Relaxed structures from a DFT study of interstitial Au in La2O3 (Ia-3)

They can include metastable forms and reference structures, such as a clean host or a free molecule. Learned potentials proposed many of the starting structures, and made any amorphous part.

A periodic cell (AuLa32O48, charge +3), relaxed in DD-RSH-CAM:
81
Lattice="0 0 -11.3787 0 11.3787 0 11.3787 0 0" pbc="T T T"
La 2.859 3.173 -11.368
La 5.705 11.367 -11.376
O 9.875 10.064 -10.357
O 4.131 1.468 -10.219
O 7.263 4.277 -10.205
O 1.55 7.152 -10.214
O 10.207 1.665 -9.947
O 1.17 4.099 -9.916
O 4.5 9.759 -9.918
O 7.163 1.197 -9.799
O 4.244 4.563 -9.806
O 1.532 10.289 -9.85
O 7.17 7.609 -9.688
O 9.754 7.223 -9.45
La 5.666 2.844 -8.878
La 0.245 8.602 -8.889
La 8.913 0.172 -8.672
La 3.194 0.034 -8.545
La 2.494 5.654 -8.523
Au 8.534 8.533 -8.533
La 8.153 5.514 -8.395
La 0.022 2.843 -8.187
La 5.443 8.463 -8.178
O 7.313 9.842 -7.616
O 9.897 9.457 -7.379
O 1.444 1.124 -7.261
O 9.903 4.49 -7.268
O 4.157 6.777 -7.218
O 4.518 1.588 -7.15
O 6.86 4.022 -7.119
O 1.189 7.307 -7.148
O 9.803 1.409 -6.863
O 4.138 9.914 -6.853
O 1.559 4.22 -6.848
O 7.192 7.001 -6.71
La 2.828 2.514 -5.699
La 11.363 5.697 -5.691
La 0.021 0.045 -5.626
La 5.618 0.05 -5.635
La 8.537 3.135 -5.635
La 5.641 5.622 -5.638
La 2.829 8.177 -5.635
La 8.446 8.735 -5.498
O 7.239 1.444 -4.533
O 4.052 4.171 -4.452
O 9.783 7.131 -4.463
O 1.553 9.915 -4.542
O 1.119 1.541 -4.267
O 6.799 9.811 -4.258
O 4.233 1.116 -4.16
O 10.218 4.112 -4.226
O 4.512 7.236 -4.193
O 9.893 10.169 -4.156
O 7.145 4.47 -4.051
O 1.454 6.851 -4.11
La 5.675 2.83 -3.16
La 0.022 8.533 -3.178
La 8.201 0.035 -2.861
La 3.171 5.697 -2.84
La 8.866 5.652 -2.828
La 2.517 11.368 -2.85
La 0.013 2.858 -2.527
La 5.666 8.532 -2.509
O 9.923 1.217 -1.638
O 4.234 10.215 -1.578
O 6.849 1.575 -1.462
O 1.455 4.571 -1.528
O 7.175 6.896 -1.532
O 1.177 9.83 -1.494
O 4.57 4.146 -1.421
O 10.268 7.254 -1.429
O 1.637 1.515 -1.237
O 9.828 4.243 -1.155
O 7.285 9.935 -1.226
O 4.134 7.149 -1.147
La 8.621 8.331 -0.19
La 0.047 0.066 -0.05
La 8.531 2.552 -0.053
La 0.071 5.636 -0.053
La 5.667 5.644 -0.062
La 2.861 8.888 -0.053

A periodic cell (AuLa32O48, charge +2, net moment 1 μB), relaxed in DD-RSH-CAM:
81
Lattice="0 0 -11.3787 0 11.3787 0 11.3787 0 0" pbc="T T T"
La 2.857 3.189 -11.373
La 5.699 11.369 -11.375
O 9.859 10.032 -10.326
O 4.121 1.47 -10.22
O 7.261 4.252 -10.215
O 1.575 7.152 -10.218
O 10.208 1.647 -9.933
O 1.168 4.107 -9.91
O 4.507 9.775 -9.915
O 7.158 1.19 -9.8
O 4.241 4.558 -9.802
O 7.046 7.451 -9.785
O 1.516 10.268 -9.84
O 9.828 7.091 -9.604
La 5.667 2.841 -8.881
La 0.185 8.582 -8.891
La 8.902 0.147 -8.623
La 3.188 0.023 -8.544
La 2.5 5.665 -8.523
Au 8.534 8.533 -8.533
La 8.165 5.54 -8.444
La 0.021 2.846 -8.185
La 5.503 8.483 -8.176
O 7.239 9.975 -7.463
O 1.447 1.129 -7.265
O 9.909 4.497 -7.267
O 10.021 9.615 -7.281
O 4.521 1.58 -7.156
O 4.173 6.798 -7.227
O 1.182 7.291 -7.152
O 6.859 4.04 -7.134
O 9.806 1.435 -6.852
O 1.567 4.218 -6.847
O 4.114 9.914 -6.849
O 7.208 7.033 -6.741
La 0.004 0.009 -5.659
La 5.653 0.025 -5.672
La 2.831 2.498 -5.695
La 5.656 5.64 -5.653
La 11.368 5.696 -5.692
La 8.537 3.149 -5.648
La 2.829 8.178 -5.649
La 8.477 8.787 -5.531
O 7.248 1.447 -4.535
O 4.065 4.179 -4.468
O 9.792 7.136 -4.478
O 1.555 9.909 -4.538
O 1.124 1.539 -4.261
O 4.236 1.116 -4.159
O 10.219 4.112 -4.223
O 4.515 7.243 -4.202
O 6.813 9.815 -4.242
O 7.145 4.479 -4.069
O 1.459 6.848 -4.109
O 9.899 10.183 -4.126
La 5.674 2.83 -3.17
La 0.021 8.529 -3.176
La 8.196 0.03 -2.851
La 2.509 11.372 -2.856
La 3.179 5.693 -2.833
La 8.87 5.658 -2.837
La 0.014 2.857 -2.518
La 5.668 8.537 -2.512
O 9.922 1.208 -1.619
O 7.168 6.882 -1.562
O 4.23 10.218 -1.579
O 6.848 1.575 -1.465
O 1.453 4.571 -1.529
O 1.173 9.822 -1.486
O 4.565 4.148 -1.427
O 10.254 7.251 -1.446
O 1.624 1.507 -1.221
O 9.818 4.24 -1.153
O 4.134 7.156 -1.15
O 7.275 9.93 -1.21
La 8.59 8.279 -0.157
La 0.033 0.048 -0.035
La 8.531 2.538 -0.04
La 0.035 5.662 -0.015
La 5.685 5.679 -0.029
La 2.86 8.887 -0.039

A periodic cell (AuLa32O48, charge +1), relaxed in DD-RSH-CAM with forces of up to 0.11 eV/Å left:
81
Lattice="0 0 -11.3787 0 11.3787 0 11.3787 0 0" pbc="T T T"
La 2.828 3.161 -11.37
O 4.203 1.482 -10.25
O 7.268 4.225 -10.227
O 1.566 7.136 -10.218
O 9.726 9.88 -10.221
O 10.208 1.579 -9.949
O 1.152 4.122 -9.916
O 6.841 7.247 -9.914
O 4.581 9.796 -9.92
O 1.3 10.047 -9.949
O 7.154 1.165 -9.811
O 4.221 4.524 -9.808
O 9.885 6.793 -9.817
La 5.739 2.9 -8.9
La 11.289 8.396 -8.86
La 3.651 0.001 -8.53
La 8.855 0 -8.535
La 2.51 5.688 -8.536
La 8.171 5.686 -8.536
Au 0.897 11.374 -8.538
La 11.288 2.976 -8.209
La 5.734 8.475 -8.169
O 9.886 4.582 -7.253
O 4.221 6.848 -7.26
O 7.155 10.209 -7.262
O 6.84 4.131 -7.154
O 1.15 7.25 -7.153
O 1.314 1.321 -7.129
O 4.584 1.582 -7.146
O 10.206 9.795 -7.123
O 1.568 4.236 -6.853
O 9.736 1.495 -6.846
O 7.27 7.151 -6.845
O 4.204 9.896 -6.815
La 2.843 2.533 -5.652
La 8.508 3.199 -5.678
La 0.007 5.687 -5.661
La 5.669 5.692 -5.674
La 2.828 8.213 -5.701
La 8.534 8.854 -5.679
La 5.746 11.371 -5.62
La 11.27 0.04 -5.548
O 7.277 1.47 -4.501
O 4.088 4.22 -4.526
O 9.796 7.147 -4.523
O 1.55 9.941 -4.535
O 1.179 1.604 -4.192
O 10.203 4.107 -4.221
O 4.503 7.274 -4.229
O 6.86 9.79 -4.219
O 4.229 1.178 -4.103
O 7.128 4.531 -4.099
O 1.469 6.859 -4.111
O 9.895 10.201 -4.063
La 5.681 2.857 -3.166
La 0.001 8.506 -3.184
La 2.512 0 -2.845
La 3.171 5.685 -2.847
La 8.858 5.69 -2.846
La 8.181 11.375 -2.844
La 0.002 2.869 -2.508
La 5.682 8.517 -2.523
O 9.893 1.175 -1.63
O 1.468 4.516 -1.581
O 7.126 6.842 -1.592
O 4.227 10.196 -1.587
O 6.862 1.586 -1.471
O 4.505 4.103 -1.461
O 10.206 7.266 -1.47
O 1.18 9.771 -1.501
O 1.546 1.433 -1.154
O 9.795 4.228 -1.171
O 4.085 7.154 -1.167
O 7.274 9.905 -1.187
La 5.741 0.005 -0.072
La 11.266 11.331 -0.147
La 8.536 2.522 -0.008
La 0.005 5.683 -0.028
La 5.667 5.686 -0.014
La 8.508 8.174 -0.018
La 2.844 8.841 -0.035

A periodic cell (AuLa32O48, net moment 1 μB), relaxed in DD-RSH-CAM:
81
Lattice="0 0 -11.3787 0 11.3787 0 11.3787 0 0" pbc="T T T"
La 0.028 -0.001 -11.372
La 11.374 5.717 -11.372
La 8.56 8.211 -11.376
La 2.844 8.887 -11.371
La 8.637 2.503 -11.339
La 2.766 3.213 -11.336
La 5.661 5.811 -11.314
La 5.738 11.29 -11.312
O 1.586 7.169 -10.214
O 9.814 9.927 -10.214
O 4.012 1.437 -10.131
O 7.381 4.281 -10.136
O 10.266 1.584 -9.895
O 1.137 4.134 -9.895
O 6.864 7.317 -9.908
O 4.543 9.782 -9.908
O 9.931 6.881 -9.791
O 1.471 10.215 -9.79
O 7.194 1.111 -9.724
O 4.206 4.605 -9.724
La 0.012 8.549 -8.864
La 5.7 2.86 -8.841
La 3.173 0.004 -8.517
La 8.903 0 -8.51
La 2.501 5.719 -8.51
La 8.227 5.713 -8.519
La 0.012 2.858 -8.168
La 5.701 8.549 -8.175
O 1.47 1.176 -7.257
O 9.932 4.542 -7.258
O 4.226 6.886 -7.258
O 7.177 10.209 -7.258
O 4.539 1.588 -7.139
O 6.861 4.129 -7.14
O 1.161 7.297 -7.136
O 10.239 9.8 -7.135
O 9.826 1.478 -6.834
O 1.575 4.241 -6.835
O 7.273 7.178 -6.841
O 4.131 9.917 -6.839
La 0.024 0.006 -5.677
La 2.84 2.512 -5.707
La 8.563 3.208 -5.708
La 0 5.712 -5.675
La 5.699 5.729 -5.711
La 2.844 8.226 -5.686
La 8.556 8.87 -5.683
La 5.704 11.369 -5.712
O 7.271 1.483 -4.586
O 4.13 4.236 -4.587
O 9.795 7.155 -4.504
O 1.608 9.942 -4.504
O 1.181 1.591 -4.216
O 10.221 4.127 -4.215
O 4.522 7.297 -4.228
O 6.879 9.802 -4.227
O 4.234 1.167 -4.146
O 7.169 4.55 -4.146
O 1.449 6.887 -4.115
O 9.952 10.212 -4.116
La 5.702 2.859 -3.381
La 0.01 8.55 -3.173
La 3.17 5.736 -2.862
La 8.234 11.361 -2.86
La 2.537 0.03 -2.825
La 8.865 5.691 -2.827
La 0.014 2.86 -2.51
La 5.702 8.548 -2.513
O 9.971 1.165 -1.564
O 7.022 1.457 -1.579
O 4.39 4.273 -1.575
O 1.434 4.555 -1.565
O 7.143 6.862 -1.555
O 4.258 10.236 -1.556
O 10.219 7.278 -1.463
O 1.185 9.816 -1.461
O 9.811 4.223 -1.151
O 4.114 7.208 -1.157
O 7.286 9.893 -1.157
O 1.592 1.495 -1.15
Au 5.702 2.861 -0.486

A periodic cell (AuLa32O48, charge -1), relaxed in DD-RSH-CAM with forces of up to 0.14 eV/Å left:
81
Lattice="0 0 -11.3787 0 11.3787 0 11.3787 0 0" pbc="T T T"
La 0.038 0.043 -11.376
La 2.793 3.244 -11.354
La 11.28 5.753 -11.37
La 8.559 2.612 -11.345
La 8.444 8.327 -11.318
La 2.836 8.721 -11.322
La 5.495 5.904 -11.199
O 1.343 7.237 -10.325
O 4.041 1.473 -10.248
O 7.231 4.316 -10.172
O 9.845 10.002 -10.204
O 10.298 1.665 -9.902
O 1.129 4.217 -9.905
O 7.264 1.403 -9.805
O 4.181 4.441 -9.751
O 9.865 6.925 -9.772
O 6.961 7.266 -9.845
O 4.102 7.384 -9.815
O 1.585 10.225 -9.775
Au 6.051 10.687 -9.188
La 5.691 2.894 -8.852
La 11.35 8.584 -8.877
La 2.563 5.869 -8.657
La 8.963 0.114 -8.514
La 8.21 5.705 -8.528
La 3.12 0.106 -8.44
La 0.043 2.954 -8.162
La 5.503 8.132 -8.172
O 1.478 1.214 -7.244
O 9.923 4.57 -7.249
O 1.137 7.336 -7.167
O 4.478 1.628 -7.097
O 6.856 4.115 -7.108
O 10.244 9.877 -7.149
O 7.324 10.485 -7.065
O 4.099 6.668 -7.012
O 4.034 9.889 -6.866
O 9.859 1.55 -6.814
O 1.55 4.251 -6.774
O 7.224 7.148 -6.811
La 5.677 0.017 -5.669
La 11.376 0.039 -5.666
La 8.541 3.216 -5.665
La 11.368 5.74 -5.687
La 8.508 8.947 -5.703
La 2.828 2.581 -5.649
La 5.685 5.679 -5.593
La 2.802 8.204 -5.642
O 7.25 1.515 -4.521
O 4.106 4.238 -4.475
O 9.762 7.204 -4.499
O 1.548 9.954 -4.495
O 1.15 1.621 -4.206
O 10.199 4.171 -4.209
O 4.524 7.309 -4.201
O 6.839 9.832 -4.22
O 7.153 4.561 -4.053
O 1.418 6.897 -4.085
O 9.905 10.265 -4.116
O 4.226 1.187 -4.001
La 5.678 2.931 -3.166
La 11.334 8.57 -3.148
La 8.238 0.069 -2.878
La 2.455 0.019 -2.824
La 3.136 5.71 -2.833
La 8.817 5.777 -2.805
La 11.355 2.904 -2.507
La 5.665 8.579 -2.509
O 9.945 1.205 -1.565
O 1.406 4.574 -1.572
O 6.948 1.752 -1.518
O 7.089 6.987 -1.52
O 1.108 9.826 -1.459
O 4.18 10.242 -1.506
O 4.456 4.14 -1.424
O 10.118 7.355 -1.442
O 4.017 7.199 -1.308
O 1.576 1.506 -1.171
O 9.758 4.296 -1.191
O 7.218 10.085 -1.242
La 5.582 0.316 -0.369

A periodic cell (AuLa32O48, charge -2, net moment 1 μB), relaxed in DD-RSH-CAM with forces of up to 0.10 eV/Å left:
81
Lattice="0 0 -11.3787 0 11.3787 0 11.3787 0 0" pbc="T T T"
La 0.019 0.042 -11.374
La 11.302 5.737 -11.368
La 8.555 2.609 -11.338
La 8.45 8.325 -11.321
La 2.857 8.741 -11.311
La 5.498 5.915 -11.206
O 1.355 7.235 -10.326
O 4.018 1.482 -10.172
O 7.239 4.321 -10.168
O 9.826 9.989 -10.187
O 10.283 1.656 -9.891
O 1.127 4.204 -9.91
O 7.263 1.408 -9.778
O 4.189 4.441 -9.771
O 9.878 6.909 -9.766
O 6.979 7.281 -9.828
O 4.111 7.385 -9.803
O 1.569 10.226 -9.766
Au 5.999 10.669 -9.248
La 11.355 8.578 -8.875
La 5.681 2.89 -8.849
La 2.57 5.853 -8.668
La 8.947 0.104 -8.501
La 8.213 5.701 -8.524
La 3.113 0.113 -8.447
La 0.039 2.953 -8.172
La 5.514 8.136 -8.15
O 1.465 1.217 -7.236
O 9.92 4.57 -7.244
O 1.134 7.333 -7.167
O 4.478 1.635 -7.122
O 6.851 4.112 -7.098
O 10.259 9.871 -7.139
O 7.33 10.427 -7.093
O 4.105 6.652 -7.009
O 4.035 9.874 -6.865
O 9.845 1.543 -6.798
O 1.543 4.26 -6.791
O 7.233 7.133 -6.793
La 0.012 0.037 -5.65
La 5.673 0.009 -5.701
La 2.828 2.573 -5.66
La 11.37 5.736 -5.682
La 8.518 8.938 -5.699
La 8.523 3.214 -5.646
La 5.686 5.661 -5.572
La 2.802 8.211 -5.642
O 7.232 1.507 -4.529
O 4.087 4.228 -4.464
O 9.768 7.202 -4.495
O 1.562 9.96 -4.494
O 4.198 1.156 -4.16
O 1.15 1.638 -4.192
O 10.189 4.173 -4.207
O 4.527 7.309 -4.205
O 6.842 9.829 -4.24
O 1.413 6.911 -4.088
O 9.913 10.265 -4.111
O 7.147 4.559 -4.033
La 5.598 2.87 -3.13
La 11.355 8.589 -3.14
La 8.232 0.073 -2.881
La 2.507 0.091 -2.773
La 3.146 5.731 -2.826
La 8.815 5.772 -2.801
La 11.349 2.901 -2.494
La 5.674 8.589 -2.513
O 9.928 1.198 -1.563
O 1.42 4.57 -1.588
O 6.994 1.764 -1.525
O 7.102 6.993 -1.516
O 4.19 10.201 -1.516
O 4.497 4.284 -1.429
O 10.133 7.359 -1.438
O 1.121 9.838 -1.446
O 4.02 7.232 -1.303
O 7.239 10.073 -1.273
O 9.761 4.297 -1.181
O 1.477 1.519 -1.141
La 5.549 0.356 -0.414
La 2.867 3.197 -0.047

A periodic cell (AuLa32O48, charge -3), relaxed in DD-RSH-CAM:
81
Lattice="0 0 -11.3787 0 11.3787 0 11.3787 0 0" pbc="T T T"
La 0.016 0.051 -11.364
La 8.559 2.627 -11.337
La 8.45 8.331 -11.314
La 5.509 5.902 -11.211
O 4.025 1.46 -10.173
O 7.25 4.325 -10.163
O 1.342 7.212 -10.183
O 9.817 10.004 -10.174
O 10.28 1.678 -9.884
O 1.149 4.199 -9.929
O 7.286 1.433 -9.762
O 4.198 4.419 -9.765
O 9.866 6.938 -9.783
O 6.972 7.276 -9.831
O 4.1 7.351 -9.828
O 1.544 10.219 -9.78
Au 6.057 10.685 -9.213
La 11.347 8.58 -8.855
La 5.687 2.884 -8.841
La 2.564 5.833 -8.658
La 3.114 0.078 -8.474
La 8.959 0.123 -8.489
La 8.225 5.712 -8.535
La 0.045 2.961 -8.187
La 5.488 8.125 -8.191
O 1.474 1.203 -7.255
O 9.914 4.566 -7.258
O 4.477 1.627 -7.127
O 6.845 4.119 -7.094
O 1.123 7.333 -7.15
O 10.262 9.878 -7.116
O 4.105 6.652 -7.011
O 7.372 10.489 -7.042
O 4.039 9.87 -6.884
O 9.862 1.553 -6.786
O 1.541 4.25 -6.803
O 7.219 7.148 -6.803
La 5.673 0.013 -5.699
La 2.832 2.572 -5.665
La 11.366 5.737 -5.69
La 8.526 8.947 -5.681
La 0.02 0.029 -5.634
La 8.515 3.213 -5.648
La 5.671 5.668 -5.561
La 2.799 8.206 -5.648
O 7.229 1.514 -4.519
O 4.074 4.233 -4.47
O 9.773 7.195 -4.492
O 1.578 9.95 -4.488
O 4.199 1.168 -4.164
O 1.153 1.636 -4.199
O 10.177 4.164 -4.219
O 1.421 6.877 -4.165
O 4.52 7.323 -4.204
O 6.848 9.837 -4.237
O 9.916 10.276 -4.1
O 7.138 4.565 -4.03
La 5.577 2.884 -3.124
La 0.032 8.536 -3.095
La 8.234 0.076 -2.874
La 2.501 0.099 -2.762
La 3.104 5.78 -2.779
La 8.809 5.778 -2.795
La 11.341 2.895 -2.498
La 5.687 8.582 -2.509
O 9.908 1.214 -1.552
O 1.433 4.485 -1.611
O 6.968 1.762 -1.507
O 7.119 6.984 -1.518
O 1.073 9.938 -1.473
O 4.172 10.181 -1.534
O 4.488 4.281 -1.426
O 10.074 7.387 -1.441
O 4.14 7.22 -1.299
O 7.228 10.081 -1.27
O 9.774 4.315 -1.193
O 1.471 1.52 -1.133
La 5.534 0.32 -0.405
La 2.867 3.184 -0.052
La 11.376 5.805 -0.066
La 2.754 8.629 -0.042

A periodic cell (AuLa32O48, charge -3), relaxed in DD-RSH-CAM:
81
Lattice="0 0 -11.3787 0 11.3787 0 11.3787 0 0" pbc="T T T"
La 0.064 0.051 -11.37
La 11.266 5.795 -11.371
La 8.549 2.625 -11.338
La 2.789 3.238 -11.348
La 2.893 8.746 -11.286
La 5.496 5.869 -11.202
La 8.357 8.4 -11.212
O 1.341 7.245 -10.293
O 9.96 9.995 -10.26
O 4.034 1.503 -10.236
O 7.242 4.306 -10.167
O 10.288 1.683 -9.916
O 1.113 4.212 -9.904
O 7.232 1.473 -9.804
O 9.843 6.939 -9.753
O 6.913 7.131 -9.843
O 4.072 7.27 -9.809
O 1.564 10.261 -9.757
O 4.162 4.412 -9.746
Au 6.318 10.273 -9.509
La 11.356 8.607 -8.883
La 5.696 2.879 -8.846
La 8.904 0.071 -8.581
La 2.531 5.839 -8.647
La 3.206 0.072 -8.495
La 8.194 5.707 -8.516
La 5.429 8.108 -8.197
La 0.022 2.927 -8.15
O 1.467 1.219 -7.235
O 9.92 4.577 -7.232
O 10.249 9.881 -7.167
O 4.476 1.628 -7.103
O 6.85 4.122 -7.087
O 1.125 7.334 -7.145
O 4.06 6.624 -6.989
O 7.389 10.656 -6.927
O 9.867 1.591 -6.761
O 1.529 4.243 -6.762
O 7.203 7.163 -6.779
O 4.037 9.867 -6.805
La 5.676 0.016 -5.677
La 11.369 0.053 -5.698
La 2.818 2.57 -5.656
La 8.537 3.218 -5.652
La 11.356 5.747 -5.679
La 8.49 8.974 -5.736
La 5.682 5.687 -5.582
La 2.793 8.204 -5.628
O 7.232 1.552 -4.491
O 4.091 4.247 -4.468
O 9.762 7.214 -4.499
O 1.547 9.959 -4.498
O 1.139 1.633 -4.207
O 10.195 4.179 -4.198
O 4.511 7.301 -4.196
O 6.829 9.82 -4.24
O 1.41 6.896 -4.068
O 9.905 10.275 -4.128
O 4.204 1.224 -4.009
O 7.139 4.58 -4.029
La 5.666 2.926 -3.155
La 11.326 8.589 -3.139
La 8.242 0.079 -2.894
La 2.462 0.026 -2.827
La 3.134 5.723 -2.819
La 8.814 5.817 -2.781
La 11.354 2.92 -2.502
La 5.684 8.589 -2.517
O 9.952 1.227 -1.586
O 1.4 4.594 -1.565
O 4.198 10.258 -1.565
O 6.946 1.77 -1.51
O 7.088 6.978 -1.521
O 10.165 7.356 -1.46
O 1.116 9.867 -1.473
O 4.439 4.138 -1.426
O 7.252 10.064 -1.361
O 4.045 7.206 -1.302
O 1.591 1.531 -1.186
O 9.756 4.32 -1.184
La 5.611 0.282 -0.319

A periodic cell (AuLa32O48, charge +4, net moment 1 μB), relaxed in HSE06 with forces of up to 0.16 eV/Å left:
81
Lattice="0 0 -11.3787 0 11.3787 0 11.3787 0 0" pbc="T T T"
La 2.852 3.166 -11.373
O 7.25 4.26 -10.25
O 4.12 1.472 -10.224
O 1.559 7.152 -10.193
O 9.757 9.973 -10.166
O 10.193 1.624 -9.93
O 1.17 4.096 -9.915
O 4.476 9.766 -9.943
O 7.14 1.211 -9.784
O 4.234 4.566 -9.822
O 1.488 10.29 -9.844
O 7.175 7.61 -9.738
O 9.77 7.195 -9.437
La 5.642 2.852 -8.876
La 0.266 8.584 -8.833
La 3.178 0.042 -8.552
La 8.854 0.219 -8.584
La 8.218 5.454 -8.495
La 2.509 5.641 -8.514
Au 8.526 8.523 -8.524
La 0.043 2.831 -8.19
La 5.418 8.485 -8.236
O 7.294 9.864 -7.623
O 9.927 4.469 -7.282
O 9.889 9.447 -7.327
O 1.455 1.12 -7.244
O 4.202 6.777 -7.223
O 4.516 1.589 -7.15
O 6.876 4.067 -7.137
O 1.214 7.3 -7.125
O 7.339 7.106 -6.926
O 4.129 9.915 -6.872
O 9.814 1.418 -6.821
O 1.566 4.215 -6.841
La 2.834 2.523 -5.696
La 11.371 5.692 -5.69
La 0.039 0.052 -5.609
La 5.607 0.052 -5.634
La 8.551 3.147 -5.636
La 5.657 5.624 -5.649
La 2.852 8.185 -5.627
La 8.484 8.777 -5.447
O 7.233 1.456 -4.552
O 4.122 4.22 -4.532
O 9.777 7.126 -4.458
O 1.574 9.918 -4.524
O 6.79 9.826 -4.251
O 1.133 1.549 -4.242
O 10.224 4.112 -4.216
O 4.554 7.235 -4.214
O 4.227 1.137 -4.145
O 7.153 4.505 -4.082
O 1.469 6.845 -4.107
O 9.902 10.172 -4.141
La 5.687 2.838 -3.172
La 0.038 8.519 -3.168
La 8.193 0.052 -2.864
La 3.176 5.693 -2.853
La 8.87 5.638 -2.823
La 2.516 11.375 -2.832
La 0 2.85 -2.519
La 5.652 8.547 -2.516
O 9.911 1.183 -1.607
O 4.219 10.221 -1.579
O 6.842 1.577 -1.475
O 1.46 4.556 -1.544
O 7.165 6.894 -1.542
O 1.137 9.831 -1.475
O 4.556 4.138 -1.45
O 10.275 7.244 -1.432
O 1.574 1.476 -1.168
O 4.113 7.148 -1.164
O 7.29 9.942 -1.225
O 9.832 4.233 -1.134
La 8.588 8.299 -0.229
La 8.517 2.539 -0.052
La 0.081 5.637 -0.05
La 5.648 5.636 -0.077
La 2.835 8.879 -0.061
La 0.03 0.061 -0.036
La 5.694 11.374 0.001

A periodic cell (AuLa32O48, charge +4, net moment 1 μB), relaxed in DD-RSH-CAM with forces of up to 0.12 eV/Å left:
81
Lattice="0 0 -11.3787 0 11.3787 0 11.3787 0 0" pbc="T T T"
La 2.853 3.162 -11.372
La 5.696 11.374 -11.376
O 4.123 1.469 -10.219
O 7.249 4.266 -10.243
O 1.557 7.146 -10.197
O 9.744 9.964 -10.164
O 10.193 1.614 -9.931
O 1.176 4.095 -9.918
O 4.471 9.769 -9.939
O 7.145 1.214 -9.784
O 4.23 4.553 -9.824
O 1.488 10.285 -9.843
O 7.182 7.624 -9.719
O 9.76 7.21 -9.43
La 5.648 2.85 -8.878
La 0.264 8.575 -8.839
La 8.857 0.218 -8.583
La 3.18 0.042 -8.55
La 8.213 5.465 -8.488
La 2.508 5.645 -8.517
Au 8.534 8.531 -8.532
La 0.04 2.836 -8.19
La 5.422 8.493 -8.231
O 7.307 9.853 -7.635
O 9.923 4.473 -7.283
O 9.884 9.44 -7.346
O 1.459 1.135 -7.243
O 4.202 6.781 -7.224
O 4.513 1.592 -7.149
O 6.874 4.075 -7.137
O 1.216 7.298 -7.129
O 7.323 7.1 -6.902
O 4.131 9.92 -6.87
O 9.818 1.421 -6.825
O 1.565 4.218 -6.847
La 2.837 2.524 -5.695
La 11.372 5.694 -5.691
La 0.05 0.065 -5.605
La 5.598 0.057 -5.623
La 8.545 3.15 -5.641
La 5.647 5.621 -5.643
La 2.848 8.182 -5.63
La 8.492 8.786 -5.458
O 7.233 1.457 -4.545
O 4.119 4.218 -4.522
O 9.776 7.131 -4.462
O 1.576 9.92 -4.519
O 6.797 9.824 -4.255
O 1.138 1.551 -4.24
O 10.218 4.114 -4.219
O 4.542 7.234 -4.212
O 4.229 1.14 -4.141
O 7.155 4.501 -4.083
O 1.465 6.85 -4.11
O 9.909 10.178 -4.149
La 5.692 2.839 -3.171
La 0.035 8.523 -3.173
La 8.191 0.047 -2.862
La 3.174 5.693 -2.855
La 8.877 5.64 -2.826
La 2.514 11.373 -2.831
La 11.375 2.848 -2.517
La 5.654 8.542 -2.515
O 9.912 1.187 -1.606
O 4.224 10.216 -1.578
O 6.849 1.574 -1.47
O 1.459 4.547 -1.546
O 7.159 6.889 -1.537
O 1.146 9.832 -1.477
O 4.55 4.136 -1.448
O 10.27 7.242 -1.433
O 1.568 1.469 -1.166
O 4.112 7.147 -1.169
O 7.29 9.935 -1.227
O 9.834 4.23 -1.143
La 8.578 8.284 -0.227
La 0.091 5.63 -0.066
La 5.638 5.622 -0.084
La 2.839 8.884 -0.059
La 0.037 0.062 -0.043
La 8.522 2.537 -0.047

A periodic cell (AuLa32O48, atomic moments summing to 0.8 μB), relaxed in r2SCAN:
81
Lattice="0 0 -11.3787 0 11.3787 0 11.3787 0 0" pbc="T T T"
La 2.825 3.164 -11.377
O 1.573 7.122 -10.25
O 9.716 9.899 -10.297
O 4.14 1.476 -10.242
O 7.265 4.243 -10.234
O 10.147 1.693 -9.974
O 1.583 10.078 -9.968
O 1.149 4.118 -9.914
O 6.829 7.266 -9.931
O 4.589 9.812 -9.931
O 7.138 1.168 -9.816
O 4.218 4.532 -9.81
O 9.896 6.824 -9.819
La 5.707 2.871 -8.885
La 11.339 8.457 -8.895
Au 0.476 0.013 -8.552
La 3.364 0.013 -8.548
La 8.828 0.011 -8.549
La 2.52 5.704 -8.55
La 8.179 5.701 -8.547
La 11.341 2.946 -8.201
La 5.705 8.53 -8.212
O 9.896 4.58 -7.277
O 4.218 6.868 -7.286
O 7.136 10.233 -7.282
O 4.588 1.59 -7.167
O 6.828 4.135 -7.164
O 1.149 7.288 -7.182
O 1.585 1.334 -7.14
O 10.142 9.701 -7.124
O 7.263 7.158 -6.861
O 4.139 9.926 -6.854
O 9.717 1.503 -6.8
O 1.573 4.284 -6.849
La 5.709 0.017 -5.679
La 2.865 2.559 -5.67
La 8.508 3.207 -5.689
La 5.674 5.715 -5.696
La 11.371 5.719 -5.692
La 2.825 8.238 -5.72
La 8.517 8.856 -5.693
La 11.315 0.052 -5.601
O 1.562 9.95 -4.554
O 7.264 1.489 -4.522
O 4.11 4.265 -4.523
O 9.783 7.159 -4.528
O 4.502 7.303 -4.253
O 1.16 1.606 -4.203
O 10.216 4.122 -4.239
O 6.837 9.815 -4.231
O 4.231 1.187 -4.103
O 7.132 4.557 -4.106
O 1.459 6.871 -4.124
O 9.908 10.233 -4.087
La 5.684 2.868 -3.17
La 11.372 8.534 -3.191
La 2.523 0.012 -2.86
La 8.182 0.012 -2.86
La 3.156 5.698 -2.859
La 8.854 5.701 -2.859
La 11.374 2.869 -2.53
La 5.687 8.532 -2.548
O 9.908 1.172 -1.635
O 1.459 4.531 -1.593
O 7.133 6.845 -1.611
O 4.232 10.213 -1.616
O 6.838 1.59 -1.486
O 4.503 4.099 -1.464
O 10.217 7.281 -1.478
O 1.16 9.794 -1.52
O 1.562 1.452 -1.167
O 9.784 4.243 -1.188
O 4.111 7.135 -1.196
O 7.265 9.915 -1.195
La 11.317 11.348 -0.123
La 5.71 0.007 -0.041
La 8.52 2.544 -0.023
La 5.675 5.685 -0.021
La 11.371 5.684 -0.025
La 8.508 8.196 -0.03
La 2.866 8.843 -0.049
